DFT results

Compound & Symmetry & System & Theory & Result & measured \\
\hline
SnBe2SiP4 & I-4 & ε_biax = +3% in the (001) plane, all other strains zero & M06-SX & calculated Eg^dir 2.006 eV & - \\
AgSr2LiAs2 & P-6m2 & - & r2SCAN+D4 & calculated Eg^dir 0.685 eV & - \\
ZrHfMg2N4 & P2/m & ε_biax = +3.6% in the (010) plane, all other strains zero & DSH & calculated Eg^dir 2.247 eV & - \\
Cu2SrTe2 & I4/mmm & uniaxially strained by +1.2% along [100] & hybrid DFT (HSE06) & calculated Eg^dir 1.224 eV; elastic strain energy 0.957 meV atom⁻¹; tension-positive uniaxial stress 1.026 GPa & - \\
Si5C3 & I-42m & uniaxially strained by -1.5% along [001] & hybrid DFT (HSE06) & calculated Eg^dir 0.862 eV & - \\
nitrogen & P63/mmc & - & r2SCAN+D3(BJ) & calculated Eg^dir 7.902 eV & N2 (Pa-3): optical gap = 8.5 eV (film, 6 K, VUV absorption) \\
HfBa2S4 & I4/mmm & (001)-plane biaxial strain: -0.75% & hybrid DFT (HSE06) & calculated Eg^dir 1.517 eV & - \\
magnesium aluminate & Cmcm & - & DFT (PBEsol) & calculated Eg^dir 5.074 eV & - \\
Na2K3RbAs2 & P3m1 & - & LC-ωPBE & calculated Eg^dir 4.811 eV & - \\
ZrSSe & P3m1 & - & HSE06+D3 & calculated Eg^dir 2.071 eV & - \\
Te4Sb3AsCl4 & Cm & (001)-plane biaxial strain: -2% & DD-RSH-CAM & calculated Eg^dir 1.313 eV & - \\
RbCa2Cl5 & Immm & at 3 GPa & hybrid DFT (HSE06) & calculated Eg^dir 6.246 eV & - \\